Task: estimate the the learned potential PET-MAD, at its own relaxed structure and not DFT's result for CsCaNbO4 (I-4, no. 82).
Answer: volume in a learned potential, at its own relaxed structure 25.34 Å³ per atom, formation energy in a learned potential, at its own relaxed structures -2.815 eV per atom and energy above rivals in a learned potential, at its own relaxed structures 92 meV per atom

Q: What does r²SCAN give for TmMg5In3 (Amm2, no. 38)?
A: The volume is 23.3 Å³/atom.

Task: estimate the r²SCAN result for V4FeP (I422, no. 97).
Answer: formation energy -0.42 eV/atom

Task: estimate the DD-RSH-CAM with spin-orbit coupling result for Na2AgAs (Cmcm, no. 63).
Answer: theoretical excess of the least direct gap over the band gap by DD-RSH-CAM 0.00 eV

Q: What does r2SCANh give for FrSrSb (P4/nmm)?
A: The volume is 49.3 Å³/atom.

Task: estimate the r2SCAN+U result for manganese monoxide (Pm, no. 6).
Answer: magnetic moment 0.00 μB/atom

Task: estimate the r²SCAN result for Zr2TiRu3Sb3 (I-4m2, no. 119).
Answer: magnetic moment 0.00 μB/atom

Q: What does r2SCAN+rVV10 give for BZO (Imma, no. 74)?
A: The volume is 14.7 Å³/atom.
When BaZrO3 (Pm-3m) is measured, the volume is 14.73 Å³/atom (diffraction).

Task: estimate the r²SCAN result for TiCuAl (Cmcm, no. 63) (no spin).
Answer: shear modulus 87 GPa and Young's modulus 216 GPa

Q: What does r²SCAN give for BaCuGe2O6 (P-4, no. 81)?
A: The density is 4.67 g/cm³, the energy above competing phases is 73 meV/atom and the cohesive energy is 4.96 eV/atom.

Task: estimate the constrained RPA (on PBEsol's bands without spin) result for CdNbBr6 (P312).
Answer: repulsion U in the frontier d bands by constrained RPA 2.4 eV, Hund's coupling J in the frontier d bands by constrained RPA 0.23 eV, ratio U/W of the frontier d bands by constrained RPA 3.63 and ratio of the cost of moving an electron between two ions to its orbitals' spread by hopping 2.37

Q: What does r²SCAN give for Na2BaSnTe4 (I-42m)?
A: The volume is 34.3 Å³/atom.

Q: What does HSEsol give for spinel magnesium thioaluminate?
A: The theoretical least direct gap is 3.45 eV, the density is 2.66 g/cm³ and the energy above competing phases is 7 meV/atom.
In experiments on MgAl2S4 (Pnma), the optical gap is 4.33 eV (at 13 K, by optical absorption, on a single crystal).

Task: estimate the r²SCAN result for RhPdAg2Zn4 (P4/mmm, no. 123).
Answer: magnetic moment 0.00 μB/atom

Task: estimate the GGA-PBE result for NiCoGeO4 (Imma, no. 74).
Answer: density 5.81 g/cm³, energy above competing phases 117 meV/atom and cohesive energy 4.78 eV/atom

Task: estimate the GGA-PBE result for BaBe(OH)4 (I4cm) (compare: mixture).
Answer: volume in PBE 10.27 Å³ per atom and formation energy in PBE -1.729 eV per atom

Task: estimate the HSE result for germanium oxide (P2/m, no. 10).
Answer: theoretical band gap 3.84 eV
Experimentally, GeO2 (rutile, P42/mnm) has an optical gap of 5.35 eV (direct-allowed transition).

Task: estimate the r²SCAN result for LiRh (P-6m2, no. 187).
Answer: bulk modulus 118 GPa

Q: What does r²SCAN give for GdPt2Cd5 (Pmmn, no. 59)?
A: The density is 10.76 g/cm³, the energy above competing phases is 50 meV/atom, the cohesive energy is 3.05 eV/atom and the states at Fermi level is 0.39 per eV per atom.

Task: estimate the r2SCAN+rVV10 result for BaAgSi (P-6m2, no. 187).
Answer: density 5.48 g/cm³, energy above competing phases 115 meV/atom, cohesive energy 3.73 eV/atom and states at Fermi level 0.68 per eV per atom

Q: What does r2SCAN+rVV10 give for antifluorite Rb2S (Fm-3m)?
A: The theoretical least direct gap is 2.69 eV.

Task: estimate the r2SCAN+rVV10 result for W3TeSe2S3 (Cmc21).
Answer: formation energy -0.67 eV/atom

Task: estimate the HSE result for sulfuric anhydride (P3_1, no. 144).
Answer: theoretical least direct gap 7.40 eV

Task: estimate the r2SCAN+D4 result for ZrTe4Cl4 (Cm, no. 8).
Answer: theoretical band gap 0.00 eV

Q: What does r²SCAN give for Na3Co2SiO6 (C2/m, no. 12)?
A: The formation energy is -1.86 eV/atom.

Q: What does r2SCANh give for NaLiGeF6 (R3)?
A: The theoretical least direct gap is 8.58 eV, the density is 3.44 g/cm³ and the energy above competing phases is 33 meV/atom.

Task: estimate the GGA-PBE result for RbNiCrF6 (Imma, no. 74).
Answer: magnetic moment 0.11 μB/atom

Task: estimate the r2SCAN+U result for Cs2NiFeO4 (P-1, no. 2).
Answer: largest atomic moment 3.62 μB, magnetisation 0.00 T and lead of parallel spins over the best other order -4 meV per magnetic atom

Task: estimate the r²SCAN result for RbCrMo2O8 (P-3m1, no. 164).
Answer: density 3.68 g/cm³, energy above competing phases -23 meV/atom and cohesive energy 5.44 eV/atom

Q: What does r2SCAN+rVV10 give for CdAl2Te4 (I-42m, no. 121)?
A: The magnetic moment is 0.00 μB/atom.

Q: What does r²SCAN give for NaGa(CO3)2 (R-3, no. 148)?
A: The magnetic moment is 0.00 μB/atom.

Q: What does r²SCAN give for MoAlB MAB phase (Cmcm)?
A: The formation energy is -0.48 eV/atom.
Experimentally, it has a formation enthalpy of -132 kJ/mol, or -0.456 eV/atom (layered orthorhombic MoAlB, ceramic, 298 K, thermal analysis and calorimetry with literature data for MoB and Al).